Simulation summary

tetragonal NiAuCu2Sn8 (I4/mmm, No. 139) by r2SCAN -> mean atomic volume 22.5 Å3/atom
trigonal CaCu2P2 (P-3m1, No. 164) by r2SCAN -> mean atomic volume 17.3 Å3/atom
cubic Ti3TaO (Pm-3m, No. 221) by r2SCAN -> mean atomic volume 14.4 Å3/atom
orthorhombic In2O3 (Pbcn, No. 60), -1.5% strain applied along the [010] axis by PBEsol -> mean atomic volume 12.3 Å3/atom [experimental value: unstrained In2O3 (R-3c): volume = 12.61 Å³/atom (diffraction)]
monoclinic Ba3Cd2Sb4 (C2/m, No. 12) by SCAN+rVV10 -> mean atomic volume 34.6 Å3/atom [experimental value: volume = 34.31 Å³/atom (120 K, diffraction)]
PdIn2 (I4/mcm) by HISS+SOC -> mean atomic volume 20.4 Å3/atom
tetragonal CsPbBr3 (I4/mcm, No. 140), +0.8% equibiaxial strain in (110) by LDA -> mean atomic volume 37.3 Å3/atom [experimental value: unstrained CsPbBr3 (Pnma): volume = 39.66 Å³/atom (293 K, diffraction)]
hexagonal PbHOBr (P6_3mc, No. 186) by r2SCAN -> mean atomic volume 20.3 Å3/atom
monoclinic CaMgAsO4F (C2/c, No. 15), under 4 GPa pressure by HSE06 -> mean atomic volume 11.8 Å3/atom [experimental value: CaMgAsO4F (C2/c) at ambient pressure: volume = 12.11 Å³/atom (diffraction)]
monoclinic BeCu2GeSe3S (Cm, No. 8) by PBEsol -> mean atomic volume 19.1 Å3/atom
trigonal In3AlN3As (P3m1, No. 156) by r2SCAN -> mean atomic volume 17.1 Å3/atom
ScSO (Cmce) by r²SCAN+rVV10 -> mean atomic volume 13.9 Å3/atom
AuAg3 (I4/mmm), -3% biaxial strain in the (001) plane by vdW-DF3-opt2 -> mean atomic volume 16.9 Å3/atom
Mg2STe (I-42d), at 2 GPa by PBEsol -> mean atomic volume 26.3 Å3/atom
Sn2Pb3Se2Te3 (R3m) by PBEsol -> mean atomic volume 30.4 Å3/atom
PtNiCuAl3 (P4mm) by HSE06 -> mean atomic volume 13.1 Å3/atom